DFT results

With HSE06, we obtain for Rb2KTlTe4 (Pm) a theoretical direct band gap of 1.53 eV.
Calculations on PbYCl5 (Pna21) with r2SCAN+rVV10 yield a theoretical direct band gap of 3.70 eV.
With HSE06, we obtain for Ti2Br3F3 (Amm2) a theoretical direct band gap of 2.50 eV.
Calculations on silver metaniobate (AgNbO3) (R3c) with r2SCANh yield a theoretical direct band gap of 3.40 eV, a density of 6.77 g/cm3 and an energy relative to the most stable decomposition products of 10 meV/atom. Experimentally, AgNbO3 (Pbcm) has a band gap of 2.8 eV (polycrystal, UV-vis absorption). Experimentally, AgNbO3 (perovskite type) has a density of 6.782 g/cm³ (X-ray cell volume).
With HSE06, we obtain for thallium bismuth diselenide (TlBiSe2) (R-3m) a theoretical direct band gap of 0.49 eV.
Calculations on Ra2CmNbO6 (Fm-3m) with HSE06 yield a theoretical direct band gap of 3.64 eV.
Calculations on monoclinic PrNiO3 with HSE06 (remark: 4f levels left out) yield a theoretical direct band gap of 2.28 eV.
Calculations on Cs2CuInBr6 (Fm-3m) with HSE06 yield a theoretical direct band gap of 0.48 eV.
Calculations on ZnScGaO4 (R3m) with HSE06 yield a theoretical direct band gap of 4.21 eV, a density of 5.13 g/cm3 and an energy relative to the most stable decomposition products of 33 meV/atom.
With HSE06, we obtain for ZrO(CN2) (Imm2) a theoretical direct band gap of 4.09 eV.
With HSE06, we obtain for LiScAl2O5 (Cmcm) a theoretical direct band gap of 4.85 eV.
With r2SCAN, we obtain for CuVO2 (R-3m) a theoretical direct band gap of 0.49 eV.
With r2SCAN+U, we obtain for NiSb2Si2O10 (P21/c) a theoretical direct band gap of 3.05 eV.
Calculations on NaLi2Sb (Fm-3m) with r2SCANh yield a theoretical direct band gap of 2.83 eV, a theoretical band gap with SOC of 1.37 eV, a density of 3.36 g/cm3 and an energy relative to the most stable decomposition products of -9 meV/atom.
With HSE06, we obtain for CsAgCl2 (P3121) a theoretical direct band gap of 3.88 eV.
Calculations on CsMo3O8 (P-3m1) with HSE06 yield a theoretical direct band gap of 2.24 eV and a density of 3.77 g/cm3.